GGA-PBE gives hcp Ni (P63/mmc) an average volume per atom of 10.9 Å³/atom. Experiment gives Ni (Fm-3m) a volume of 10.94 Å³/atom (293 K, diffraction). MACE-MPA-0 (machine-learned potential) gives ScYN₂ (C2/m, No. 12) an average volume per atom of 13.2 Å³/atom. PET-OMat-S+D3(BJ) (machine-learned potential) gives In₂Sb₂S₃Te₃ (Cm, No. 8) an average volume per atom of 27.1 Å³/atom. SevenNet-l3i5 (machine-learned potential) predicts that Ag₃AsO₄ (P4̄3n, No. 218) has an average volume per atom of 15.2 Å³/atom. Measurements on it find a volume of 14.31 Å³/atom (diffraction). rSCAN gives YNiRh4 (Cmmm) an average volume per atom of 15.9 Å³/atom. MACE-MPA-0 (machine-learned potential) predicts that HfZrTi2O8 (Imm2) has an average volume per atom of 11.8 Å³/atom. GGA-PBEsol predicts that Pd₂Rh (P3̄m1, No. 164) has an average volume per atom of 14.2 Å³/atom. SevenNet-0 (machine-learned potential) predicts that NiPt₃Si₄ (P2₁/m, No. 11) has an average volume per atom of 14.6 Å³/atom. GGA-PBE gives ordered Sc₀.₈In₀.₂N (Immm, No. 71) an average volume per atom of 11.7 Å³/atom. GGA-PBE gives AlCo₈Nb₃ (C2/m, No. 12) an average volume per atom of 12.3 Å³/atom. GGA-PBE gives ordered W₁.₅Mo₀.₅Ru (Amm2, No. 38) an average volume per atom of 15.5 Å³/atom. MACE-MPA-0 (machine-learned potential) gives Lu₂Y₂S₃O₃ (C2, No. 5) an average volume per atom of 20.1 Å³/atom. PET-OMAD-S (machine-learned potential) gives Al₂GaP₃ (P3m1, No. 156) an average volume per atom of 20.3 Å³/atom. PBE+D3(BJ) predicts that ZnCdP2O6 (R3) has an average volume per atom of 15.0 Å³/atom. GGA-PBEsol predicts that InTlS₂-III has an average volume per atom of 23.2 Å³/atom. Experiment gives it a volume of 23.43 Å³/atom (diffraction). r²SCAN predicts that NbScO₄ (I4̄m2, No. 119) has an average volume per atom of 13.2 Å³/atom.